First-principles data

crystal	space group	system	theory	remark	result	experiment
willemite-II Si3N4	-	-	PW91	-	volume per atom 9.7 Å³/atom	Si3N4 (P63/m): volume = 10.39 Å³/atom (200 K, diffraction)
TaNbO4	P21/c	-	MACE-MPA-0 (machine-learned potential)	-	volume per atom 12.1 Å³/atom	-
hcp Tb	-	-	PBEsol	-	cell parameter a 3.469 Å; c-axis lattice parameter 5.576 Å; theoretical density 9.082 g/cm3; average nearest-neighbor distance ⟨dNN⟩ 3.433 Å	a = 3.601, c = 5.694 Å (α, hcp), density = 8.23 g/cm³
wurtzite CdTe	P63mc	-	HSE06	-	calculated energy band gap 1.44 eV	CdTe (P63mc): band gap = 1.47 eV (film, UV-Vis absorption)
NbTaCSi	#160	-	r2SCAN	-	cell parameter a 3.169 Å; c-axis lattice parameter 19.49 Å; theoretical density 9.226 g/cm3; average nearest-neighbor distance ⟨dNN⟩ 2.319 Å; distance from niobium to the closest atom in its first coordination shell 2.190 Å; largest Nb–ligand distance in the first coordination shell 2.190 Å	-
In2AsP	#115	+1% [001] uniaxial strain	PET-OMAD-S (machine-learned potential)	without LO-TO splitting	top zone-centre optical mode 296 cm-1	-
SiGe	Pmma	-	PBE	-	E − E(Cm) -0.20 meV/atom	-
NaAuCl2	Amm2	at 2 GPa	PBEsol	-	calculated energy band gap 0.00 eV	-
Zn2SeTe	#156	-	Stillinger-Weber (force field)	-	arithmetic mean of the Voigt and Reuss shear moduli 32.73 GPa; Hill-averaged Young's modulus 86.17 GPa; elastic stiffness coefficient c11 132.4 GPa; elastic stiffness coefficient c12 63.30 GPa; elastic stiffness coefficient c13 49.15 GPa; elastic stiffness coefficient c33 118.8 GPa	-
GeSi7	P-43m	-	PBE	without LO-TO splitting	top zone-centre optical mode 491 cm-1	-
bismuth selenide (Bi8Se9)	#166	-	r²SCAN+D3(BJ)	-	volume per atom 29.8 Å³/atom	-
Fe-Co-Mn compound Fe4CoMn	#6	-	PBEsol	-	volume per atom 10.8 Å³/atom	-
Zn2SSe	#156	(0001) plane strained biaxially by +3%	LDA	-	volume per atom 21.1 Å³/atom	-
In4PAs2Sb	#160	-	PET-OMat-S (machine-learned potential)	-	bulk modulus 45 GPa	-
KO3Br	#160	-	GW (G0W0@PBE)	-	calculated energy band gap 6.70 eV	-
Sc2GaAlO6	P-6m2	+1.6% uniaxial strain along [0001], other dimensions held	PBEsol	-	average nearest-neighbor distance ⟨dNN⟩ 1.953 Å; distance from gallium to the closest atom in its first coordination shell 1.879 Å; largest Ga–ligand distance in the first coordination shell 1.994 Å	-